Simulation summary

HSE gives Mg<sub>3</sub>Cu<sub>2</sub>Tl in P4/mmm a volume of 18.5 Å³/atom. PET-MAD-S 1.6 (machine-learned potential) gives ZnMoO<sub>4</sub> in I4<sub>1</sub>/a a volume of 11.2 Å³/atom. When ZnMoO4 (P-1) is measured, the volume is 14.27 Å³/atom (diffraction). rMS-RPBEl predicts that BaCdOSe in P63mc (+1.5% biaxial strain in the (0001) plane) has a volume of 26.8 Å³/atom. GGA-PBEsol gives VCu in Cmmm a volume of 12.3 Å³/atom. r2SCAN+SOC gives AlRu in P4/mmm a volume of 13.3 Å³/atom. Experiment gives AlRu (Pm-3m) a volume of 13.39 Å³/atom (diffraction). r2SCAN+SOC gives PtTe2 in Pnnm a volume of 26.1 Å³/atom. Experiment gives PtTe2 (P-3m1) a volume of 24.43 Å³/atom (diffraction). HSE predicts that MoCr<sub>7</sub> in I4/mmm (biaxial ε<sub>∥</sub> = +1%, (001) plane) has a volume of 11.9 Å³/atom. r2SCAN+D3(BJ) gives TaS2H in R3m a volume of 15.0 Å³/atom. PBEsol+D3(BJ) gives In<sub>2</sub>AlN<sub>3</sub> in P3m1 (15 GPa) a volume of 12.4 Å³/atom. r2SCAN+D3(BJ) predicts that ZrPtSSe<sub>3</sub> in Pm has a volume of 22.4 Å³/atom. HSE gives La<sub>2</sub>Zn<sub>2</sub>AsSbO<sub>2</sub> in P4mm a volume of 20.3 Å³/atom. DFT-LDA predicts that Zr<sub>2</sub>MoAg in P4/mmm has a volume of 18.2 Å³/atom. r²SCAN gives NbIr<sub>2</sub>Al in Fm-3m a volume of 15.2 Å³/atom. r²SCAN gives Ti<sub>3</sub>ZnIn<sub>2</sub> in P4/mmm a volume of 17.7 Å³/atom. HISS gives Zr2ZnIn in Pmmm a volume of 20.2 Å³/atom. HSE predicts that Ti6N in P-31m has a volume of 15.2 Å³/atom. PET-OMat-S (machine-learned potential) predicts that Co<sub>6</sub>ZnGaGe<sub>4</sub> in P6/mmm has a volume of 14.0 Å³/atom. AM05+U gives MgZn3S2Se2 in R3m a volume of 21.4 Å³/atom. OFR2 gives Pd<sub>2</sub>CuIn in P4/mmm a volume of 15.0 Å³/atom. PET-OMat-S (machine-learned potential) predicts that Y<sub>3</sub>TiRu<sub>4</sub> in P4/mmm has a volume of 18.3 Å³/atom. mBEEF predicts that CuPdZnGa in F-43m has a volume of 13.4 Å³/atom. r2SCAN+rVV10 gives Si<sub>2</sub>Te in Cmcm (2 GPa) a volume of 24.7 Å³/atom. AM05 gives CdMoN<sub>2</sub> in P6<sub>3</sub>/mmc a volume of 11.2 Å³/atom. GGA-PBEsol gives CoPdCu<sub>2</sub>N in P4/mmm (biaxial ε<sub>∥</sub> = -3%, (001) plane) a volume of 10.6 Å³/atom. r2SCAN-L predicts that Rb<sub>2</sub>Cu<sub>2</sub>HfS<sub>4</sub> in C222 (+3% uniaxial strain parallel to [001]) has a volume of 24.4 Å³/atom. DFT-LDA predicts that Sn in C2/m has a volume of 34.3 Å³/atom. Experiment gives Sn (I41/amd) a volume of 27.05 Å³/atom (diffraction). WC predicts that WPt<sub>3</sub> in I4/mmm (5 GPa) has a volume of 14.9 Å³/atom. vdW-DF2 gives BaMgO<sub>2</sub> in P4/mmm a volume of 18.2 Å³/atom. r²SCAN predicts that LaMnSbO<sub>6</sub> in P312 (biaxial ε<sub>∥</sub> = -1%, (10-10) plane) has a volume of 13.1 Å³/atom. MACE-MPA-0 (machine-learned potential) predicts that NbFeCoSi in F-43m has a volume of 12.1 Å³/atom. HSE predicts that Cd<sub>2</sub>Hg<sub>2</sub>ZnSe<sub>5</sub> in Cm has a volume of 27.9 Å³/atom. GGA-PBEsol gives MgLu<sub>2</sub>SnO<sub>6</sub> in R-3 a volume of 12.5 Å³/atom.